Formula; Symmetry; Case; Functional; Cell volume per atom [A^3/atom]; measured
magnesium molybdenum rhodium hydride (Mg₃MoRhH₁₅); R3; no spin; DFT (r2SCAN); 8.4; -
sodium bismuth tin sulfide (NaBiSnS₄); Pnma; -; DFT (r2SCAN); 24.0; -
CrVO4-type InPO₄; -; -; r²SCAN0; 11.9; volume = 11.75 Å³/atom (diffraction)
AgBi₃Te₄Br₂; C2/m; -; r²SCAN+rVV10; 33.4; -
rubidium copper gold carbide (Rb₄CuAuC₄); R3̄m; -; hybrid DFT (HSE06); 29.4; -
Fe2CuBe3; P63/mmc; -; DFT (r2SCAN); 9.5; -
KMn2O4; P21/m; -; r²SCAN+U; 13.5; -
CdI2; R-3m; -; HSE06+D3; 34.3; volume = 35.47 Å³/atom (diffraction)
LiIrB; Pnma; -; DFT (r2SCAN); 11.2; LiIrB (Fddd): volume = 12.21 Å³/atom (diffraction)
BeSiSe₃; P4₂/mnm; -; r²SCAN+rVV10; 21.9; -
SrBiO₂Br; Cmmm; -; r²SCAN+rVV10; 21.0; SrBiO2Br (Cmcm): volume = 20.88 Å³/atom (diffraction)
HfHg; I41/amd; -; DFT (r2SCAN); 21.1; -